DFT (PBE) run on ordered W0.5Mo0.5Te2, two-dimensional crystal finished: electron affinity χ = 3.7 eV
DFT (PBE) run on perite BiPbO2Cl, -1% (100) biaxial strain finished: mean atomic volume = 21 Å³ per atom; vs experimental value: unstrained BiPbO2Cl (Cmcm): volume 19.49 Å³/atom (diffraction)
DFT (PBEsol) run on Pd2Fe3 in Fmmm, lattice parameters set to Fe3Co2 values finished: mean distance to the closest neighbouring atom = 2.339 angstrom, average Pd-site bond length (8 nearest neighbors) = 2.475 angstrom
GFN1-xTB (tight binding) run on GeSi2N4 in P2_1/m, biaxially strained by +1% in the (010) plane, cell otherwise fixed finished: electron effective mass m* = 0.92 m_e
HSE06 hybrid DFT run on GeCr2SiTe6 in R3 finished: net spin moment = 0.6 μ_B/atom
DFT (PBEsol) run on Al4SbPAs2 in Pm (remark: doubtful) finished: average high-frequency dielectric constant = 10.07, zero-frequency electronic refractive index (directional average) = 3.173
DFT (PBE) run on InCu2Y in Fm-3m, lattice parameters set to ScCu2In values finished: electronic density of states near the Fermi level (within about 0.2 eV) = 0.314 states/eV per atom, average band velocity magnitude at EF = 6.906 10⁵ m/s, direction-averaged ωp = 4.994 eV, (ρλ)_avg over directions = 14.06 10⁻¹⁶ Ω m²
r2SCAN meta-GGA run on VTiO3 in R3c finished: mean atomic volume = 10 Å³ per atom
DFT (PBE) run on HfWSi in Ima2 finished: mean atomic volume = 16 Å³ per atom
rigid-ion Morse (force field) run on Ca2SrTi3O9 in Cmmm, at 4 GPa finished: mean atomic volume = 11 Å³ per atom
DFT (PBE) run on InGaTe3 in R32 (remark: doubtful) finished: electronic density of states near the Fermi level (within about 0.2 eV) = 0.082 states/eV per atom
DFT (PBEsol) run on ZnInSiN3 in Cc, +2.4% (001) biaxial strain finished: ΔE vs. the undeformed cell = 14.10 meV/atom, mean in-plane stress (negative in compression) = 7.809 GPa
r²SCAN+rVV10 run on ZnSiN2 in P-6m2 finished: volumetric mass density = 4.414 g/cc, mean distance to the closest neighbouring atom = 1.801 angstrom, a = 3.119 angstrom, unit cell dimension c = 5.423 angstrom, average Si-site bond length (3 nearest neighbors) = 1.801 angstrom
mBJ run on HfLuNO2 in Pmma finished: electron effective mass m* = 0.52 m_e
DFT-LDA run on ReNbS2Te2 in Pmn2_1, +2.4% (001) biaxial strain finished: electronic density of states near the Fermi level (within about 0.4 eV) = 0.472 states/eV per atom, ΔE vs. the undeformed cell = 12.79 meV/atom, mean in-plane stress (negative in compression) = 4.079 GPa
DFT (PBEsol) run on spinel Y2CdS4 in Fd-3m finished: frequency of the lowest Γ-point optical mode (negative values denote imaginary frequencies) = 52.94 cm⁻¹, optical birefringence (extraordinary minus ordinary) = 0.000
DFT (PBE) run on B2 TiRu in Pm-3m, +3.6% biaxial strain in the (111) plane finished: mean atomic volume = 15 Å³ per atom; vs experimental value: unstrained TiRu (Pm-3m): volume 14.42 Å³/atom (diffraction)
DFT (PBEsol) run on ordered PbS0.5Se0.5 in P4/mmm, at 1 GPa finished: mean atomic volume = 27 Å³ per atom
DFT (PBEsol) run on ordered In0.75Ga0.25Se, two-dimensional crystal, biaxially strained in plane by +1% finished: ΔE vs. the undeformed cell = 1.408 meV/atom, mean in-plane 2D stress (positive = tensile) = 0.713 N/m
DFT (PBE) run on α-Si3N4 in P31c, +2.4% biaxial strain in the (10-10) plane finished: mean atomic volume = 11 Å³ per atom; vs experimental value: unstrained Si3N4 (P31c): volume 10.49 Å³/atom (diffraction)
r2SCAN meta-GGA run on WGe in P-6m2 finished: elastic constant C13 = 192.4 GPa, elastic constant C33 = 388.7 GPa, elastic constant C44 = 199.0 GPa, Poisson's ratio (Hill) = 0.275, longitudinal sound velocity vl (polycrystalline) = 5.189 km s⁻¹, polycrystalline shear wave velocity = 2.890 km s⁻¹
DFT (PBEsol) run on Ge5SiN8 in Pm finished: mean atomic volume = 12 Å³ per atom
rev-vdW-DF2 run on B6N5P in R32, at 2 GPa finished: mean atomic volume = 10 Å³ per atom
r²SCAN+D3(BJ) run on PbAuNd in P6_3mc (remark: doubtful: it includes the strain energy of another functional's geometry) finished: formation enthalpy = -0.7 eV per atom